LDA run on MgRuTe (magnesium ruthenium telluride) (F-43m) finished: E_form = -0.11 eV/atom
SCAN+rVV10 run on LaCoAs (lanthanum cobalt arsenide) (I41md), at the lattice parameters of LaRhAs finished: density of states within about 0.2 eV of the Fermi energy = 0.069 states/eV per atom, spin polarisation of the electronic states near the Fermi level = 18.84 %, maximum atom-resolved spin moment = 1.529 Bohr magnetons
PET-OMAD-S (machine-learned potential) run on HgWN2 (mercury tungsten nitride) (P63/mmc) finished: softest optical mode frequency at q = 0 (negative if unstable) = -34.06 1/cm
SCAN+rVV10 run on Ti2Ge3C5 (R3m) (remark: doubtful: it includes the strain energy of another functional's geometry) finished: E_form = 0.11 eV/atom
HSEsol run on CuAl4InO8 (R3m) finished: computed band gap = 2.22 eV
r2SCAN+D3(BJ) run on TeOF2 (Pca21) finished: cell volume per atom = 16.1 Å³ per atom; vs measured: TeOF2 (P21): volume 15.07 Å³/atom (diffraction)
TASK run on In2TeSe (Cm) finished: computed lowest direct band-gap energy E_dir = 1.807 eV
MACE-MPA-0 (machine-learned potential) run on Cs2AgAuTe2 (P-6m2) finished: cell volume per atom = 38.6 Å³ per atom
PBEsol run on LaCu4In (F-43m) finished: E_form = -0.21 eV/atom
PBEsol run on NaAg3Li2Sb2 (P3m1) finished: density of states within about 0.4 eV of the Fermi energy = 0.125 states/eV per atom, highest zone-center phonon frequency of the computed cell = 354.1 1/cm
LDA (VWN) run on YNaSe2 (P-3m1) finished: computed band gap = 1.65 eV
HSE06 run on MnZnSe2 (manganese zinc selenide) (R-3m) (remark: not the ground state) finished: cell volume per atom = 19.7 Å³ per atom
r2SCAN+D4 run on BaSrCaB2O6 (Cm) finished: mean electronic dielectric constant ε_∞ = 3.137, n_∞ (orientational average) = 1.771
HISS run on intermetallic SrAgGa2Sn (Imm2) finished: density of states within about 0.2 eV of the Fermi energy = 0.286 states/eV per atom
rVV10 run on Mo2S2SeTe (P1) (remark: doubtful: it relaxed to a cell whose proportions differ from the given one's by over 8%) finished: cell volume per atom = 21.0 Å³ per atom
HSE06 run on CdZn5STe2Se3 (Cm) finished: computed band gap = 1.94 eV
HSE06 run on CsNaZrF6 (cesium sodium zirconium fluoride) (P312) finished: computed band gap = 9.04 eV
PBEsol run on TlGa3Al2Sb6 (thallium gallium aluminum antimonide) (P3m1) (remark: without LO-TO splitting) finished: highest optical phonon frequency at Γ = 314 1/cm
LDA run on CoNiIr4 (P4/mmm) finished: density of states within about 0.2 eV of the Fermi energy = 1.276 states/eV per atom, spin polarisation of the electronic states near the Fermi level = -1.07 %, maximum atom-resolved spin moment = 1.108 Bohr magnetons
PBEsol run on copper thiophosphate (Cu3PS4) (I-42m) finished: Debye temperature (elastic) = 383.1 K
HSE06 run on CsHHfF6 (P1) finished: incompressibility = 5 GPa
PBEsol run on MoInO4 (molybdenum indium oxide) (I41md) finished: total magnetic moment per atom = 0.15 μ_B/atom
r2SCAN run on RbHgBiBr3Cl3 (P1) finished: mean bond length at the Cl site for 2-fold coordination = 2.785 Å
vdW-DF3-opt1 run on monoclinic Cu2SiS3 (Cc) finished: cell volume per atom = 17.2 Å³ per atom
HSE06 run on FrLuS2 (francium lutetium sulfide) (P63/mmc) finished: computed lowest direct band-gap energy E_dir = 3.270 eV
r2SCAN run on hafnium digermanide (HfGe2) (P6222) finished: density of states within about 0.2 eV of the Fermi energy = 0.340 states/eV per atom
LDA run on MgZnSn2Se3Te (Cm) (remark: doubtful: the cell and its end members may not have kept one structure) finished: mixing energy relative to Mg2Sn2Se3Te and Zn2Sn2Se3Te in the Cm structure = 10.62 meV/atom
r2SCAN run on intermetallic TiFeMo (Imma) finished: E_form = 0.10 eV/atom
PBEsol run on Y3Ir2CuAl3 (P-62m), on the lattice of Y3Ni2CuAl3 finished: phonon-limited in-plane resistivity ρ_ab at room temperature = 48.27 μΩ cm, ρ_ph(300 K) along c = 13.42 μΩ cm, electron-phonon coupling strength λ = 0.411, electronic mean free path ℓ at room temperature = 6.102 nm
HSE06 run on Ag2Ga2SSe3 (C2), under biaxial strain of +1.6% in the (001) plane, other dimensions fixed finished: computed band gap = 1.50 eV
MACE-MPA-0 (machine-learned potential) run on HgMn4S2Te3 (R3m) (remark: not the ground state; without LO-TO splitting) finished: highest optical phonon frequency at Γ = 283 1/cm
SevenNet-0 (machine-learned potential) run on Heusler TaCo2Al, biaxial ε_∥ = -0.75%, (001) plane (remark: without LO-TO splitting) finished: highest optical phonon frequency at Γ = 230 1/cm